B₂Ni₃Zn [C2/m, No. 12] was studied in r²SCAN, where its density equals 7.93 g/cm³, its energy above competing phases equals -14 meV/atom, its cohesive energy equals 4.93 eV/atom and its states at Fermi level equals 0.31 per eV per atom.

β-O₃Te was studied in HSE06, where its volume equals 11.5 Å³/atom. In experiments on it, the volume is 11.27 Å³/atom (diffraction).

Within PBEsol, GeO₄Ti [Cmmm, No. 65] (temperature: 300, grain: 20) is found to have a lattice thermal conductivity along c at 300 K by the Boltzmann equation in PBEsol of 24.63 W/(m K).

Within r2SCAN+rVV10, BaSrSm4O8 [Pmc21] is found to have a shear modulus of 57 GPa and a Young's modulus of 144 GPa.

Within optB86b-vdW, Sb4AsTe7 [P-3m1] is found to have a density of 6.42 g/cm³, an energy above competing phases of 36 meV/atom and a states at Fermi level of 0.48 per eV per atom.

Within r²SCAN, CuHgInTe3 [C2221] is found to have a net moment of 0.00 μB/atom.

Cu₂In₂MgS₅ [Cm, No. 8] was studied in AMSET without the carriers' screening of phonons (r2SCAN's bands fitted to HSE06's, with spin-orbit coupling), where its share of polar phonons in the pure crystal's scattering of holes at 600 K equals 93 %, its ratio of the best axis's peak power factor with holes at 600 K by AMSET to the worst axis's at that doping equals 25.5, its peak power factor with holes at 600 K by AMSET along the best axis equals 14.2 μW/(cm K²), its conductivity with 10¹⁹ holes per cm³ at 600 K by AMSET equals 15 S/cm and its mobility with 10¹⁹ holes per cm³ at 600 K by AMSET equals 10 cm²/(V s).

Al₂S₄Sr [Cccm, No. 66] was studied in HSE06 with spin-orbit coupling where it matters, averaged at 300 K, over all directions, where its mean hole mass in HSE06 equals 1.07 mₑ.

Within HSE06+D3, Ag2ZnSiTe4 [I-42m] is found to have a net moment of 0.00 μB/atom.

Within HSE06, AgCuZnGeTe4 [I-4] (carriers: electrons) is found to have a least vertical distance from the electrons' band to the next, near its edge, in HSE06, up to 5 eV of 1.38 eV.

Within r²SCAN, CrNa₂O₄ [Cmcm, No. 63] is found to have an energy of formation of -2.08 eV/atom. In the lab, it shows a formation enthalpy of -1342 kJ/mol (298 K, Barin's thermochemical tables).

CTb₂Te [R3̄m, No. 166] was studied in r²SCAN, where its energy of formation equals -1.09 eV/atom.

Within r²SCAN, Ag₂BaMg₃ [Cmcm, No. 63] is found to have a net moment of 0.00 μB/atom.

AsBBaO₅ [P3₁21, No. 152] was studied in AMSET without the carriers' screening of phonons (r2SCAN's bands fitted to HSE06's, with spin-orbit coupling), where its mobility of electrons at 900 K by AMSET equals 4 cm²/(V s), its peak power factor with electrons at 900 K by AMSET equals 1.8 μW/(cm K²), its Seebeck coefficient with 10¹⁹ electrons per cm³ at 900 K by AMSET equals -352 μV/K, its peak figure of merit with electrons at 900 K for an assumed lattice equals 0.14, its mobility of electrons at 900 K by AMSET along the second-best axis equals 4 cm²/(V s) and its rate at which polar phonons scatter electrons in the pure crystal at 900 K equals 791.9 per ps.

Within PBEsol, CN₃Sn₄Zr₈ [P3̄m1, No. 164] is found to have a bulk modulus of 149 GPa.

S₂Se₂Y₃ [C2/m, No. 12] was studied in PBEsol, where its resistivity at 300 K of a square wire 8 nm wide equals 46.4 μΩ cm.